Simulation summary

ordered Cd0.5Mg0.5S (P4/mmm) by HSE -> volume 19.1 Å³ per atom
Cs2GeCl2I2 (I4/mmm) by r²SCAN -> conduction-band effective mass 0.29 m0
thortveitite (Sc2Si2O7) (C2/m), 3 GPa by PET-MAD-S 1.6+D3(BJ) (machine-learned potential) -> volume 11.2 Å³ per atom [experimental value: Sc2Si2O7 (C2/m) at ambient pressure: volume 11.47 Å³/atom (diffraction)]
Fr2KH3 (I4/mmm) by GGA-PBEsol -> static εr 16.7
AgBSe2 (Cc), 8 GPa by PET-MAD-S 1.6 (machine-learned potential) (remark: doubtful; without LO-TO splitting) -> highest phonon wavenumber at q = 0 (without LO–TO splitting) 685 cm⁻¹
ordered Ga0.5Al0.5As (P3m1) by PET-OMAD-S (machine-learned potential) -> arithmetic mean of the Voigt and Reuss shear moduli 35.61 GPa, E_VRH 90.91 GPa, elastic stiffness coefficient c11 119.6 GPa, elastic stiffness coefficient c12 50.61 GPa, elastic stiffness coefficient c13 31.90 GPa, elastic stiffness coefficient c33 142.4 GPa
ZnSe (P6_222) by rVV10 -> volume 21.7 Å³ per atom [experimental value: ZnSe (F-43m): volume 22.55 Å³/atom (diffraction)]
Pb3SnS4 (Amm2), ε_biax = -0.8% in the (001) plane by r²SCAN+rVV10 -> longest Pb bond length in the first coordination shell 2.966 Å, εzz (z normal to the (001) plane) 0.346 %
MgCd2HgSe4 (I-42m) by PET-MAD-S 1.6 (machine-learned potential) (remark: without LO-TO splitting) -> highest phonon wavenumber at q = 0 (without LO–TO splitting) 283 cm⁻¹
BaMgCu2 (R-3m) by r²SCAN -> lowest zone-center optical phonon frequency (negative if imaginary) 58.65 cm⁻¹
Ca3ZnO4 (Cmmm) by optB88-vdW -> hole effective mass (harmonic mean over directions) 0.998 m0, arithmetic mean of the Voigt and Reuss shear moduli 58.91 GPa, E_VRH 152.5 GPa, Poisson's ratio (Voigt–Reuss–Hill average) 0.294, polycrystalline longitudinal sound velocity 7.091 km s⁻¹
BaSrMg4As4 (C2/m) by PET-OMAD-S (machine-learned potential) -> shear sound speed (polycrystalline) 2.857 km s⁻¹, Debye temperature from elastic constants 319.2 K